DFT results

Formula & Symmetry & Case & Functional & Remark & Result & experimental value \\
\hline
Sr2ZrGeS6 & P-3m1 & - & PBE & - & formation energy -1.29 eV/atom & - \\
B1-MoN & - & - & PBEsol & - & density of states within about 0.2 eV of the Fermi level 0.817 states/eV per atom; mean Fermi velocity 6.193 10⁵ m/s; energy relative to the NiAs type structure 393.3 meV/atom & - \\
RbBiTe2 & P6_3/mmc, hexagonal & - & r²SCAN & - & hole mass (harmonic mean over directions) 1.507 m_e & - \\
MnZn2SiO5 & P4/nmm, tetragonal & - & PBE+U & - & formation energy -2.23 eV/atom & - \\
KLiTa2O6 & R3 & - & r²SCAN & doubtful: it includes the strain energy of another functional's geometry & formation energy -2.87 eV/atom & - \\
ZrTiTe4 & - & sheet, -1.2% biaxial strain in its plane & PBEsol & without LO-TO splitting & highest zone-center phonon frequency 250 cm-1 & - \\
WC-type NbN & - & at 12 GPa & PET-OMAD-S (machine-learned potential) & - & volume 10.3 Å³/atom & NbN (P-6m2) at ambient pressure: volume 10.44 Å³/atom (diffraction) \\
AlB4N4Sb & Cm & - & rev-vdW-DF2 & - & density 3.005 g/cm³; mean distance to the nearest neighbour 1.551 Å; lattice constant a 18.33 Å; lattice constant b 2.686 Å; lattice constant c 5.756 Å; β of the conventional cell 104.7 ° & - \\
BaCaNb2O6 & P4/mmm, tetragonal & +0.75% biaxial strain in the (110) plane & revPBE & - & density of states within about 0.2 eV of the Fermi level 0.251 states/eV per atom & - \\
Rb4Br3Cl & Im-3m, cubic & - & PBEsol & - & formation energy -1.86 eV/atom & - \\
Ge2TiSnO6 & R3m & - & MACE-MPA-0 (machine-learned potential) & - & formation energy -1.91 eV/atom & - \\
γ-Si3N4 & Fd-3m & +1.2% biaxial strain in the (001) plane & PBEsol & - & mean electron effective mass 0.38 m_e & Si3N4 (amorphous): electron mass 0.5 m_e (film, approximate value) \\
InGaSeTe & P-6m2 & +2.4% uniaxial strain along [11-20] & PBE+D3 & - & energy relative to the unstrained cell 2.954 meV/atom; uniaxial stress, positive in tension 1.263 GPa & - \\
Ni4TiSiO8 & F-43m & +1.6% uniaxial strain along [001] & SevenNet-l3i5 (machine-learned potential) & - & energy relative to the unstrained cell 1.351 meV/atom; uniaxial stress, positive in tension 2.659 GPa & - \\
Ba2AgSb & Fm-3m, cubic & -1% biaxial strain in the (110) plane & MACE-MPA-0 (machine-learned potential) & - & energy relative to the unstrained cell 1.215 meV/atom; mean in-plane stress, positive in tension -0.525 GPa & - \\
CoGe & F-43m, cubic & - & PW91 & doubtful: it includes the strain energy of another functional's geometry & energy relative to the P213 structure 637.1 meV/atom & - \\